| Formula | Space group | System | Theory | Remark | Calculated minimum vertical band gap [eV] | observed |
|---|---|---|---|---|---|---|
| BN | P-6m2 | +1.5% shear strain between [1-100] and [0001] | HSE03 | - | 5.571 | BN (hexagonal (layered), P63/mmc): smallest direct gap = 6.42 eV (film, 300 K, photocurrent excitation spectroscopy) |
| SnSi7 | P3m1 | +2% biaxial strain in the (0001) plane | LAK | - | 0.337 | - |
| ZrSSe | - | freestanding sheet | optB86b-vdW | - | 1.229 | - |
| ordered InTe0.5Se0.5 | R3m | at 4 GPa | PBE+D3(BJ) | - | 0.337 | - |
| Pb2MgMoO6 | C2/m | - | HSE06@PBE | - | 3.489 | - |
| coesite (SiO2) | C2/c | - | HSE06@PBE | - | 7.809 | SiO2 (P42/mnm): optical gap = 8.75 eV (single crystal, 290 K, optical absorption threshold) |
| Na2TaNbSe6 | R3 | - | HSE06@PBE | - | 1.630 | - |
| B6N5As | P-6m2 | on the lattice of B6N5P | r2SCAN+D3(BJ) | doubtful: the gap is so narrow that the bands may be crossed or inverted | 0.635 | - |
| LiBiCr4O8 | I-4m2 | +3.6% uniaxial strain along [100] | DFT (PBEsol) | - | 1.024 | - |
| Ba2ZrPbO6 | P4/mmm | - | WC | - | 0.888 | - |
| BiGaO3 | Imma | - | DFT (PBE) | - | 1.876 | - |
| AlPS4 | I222 | +2.4% biaxial strain in the (001) plane | HSE06 hybrid DFT | - | 3.676 | - |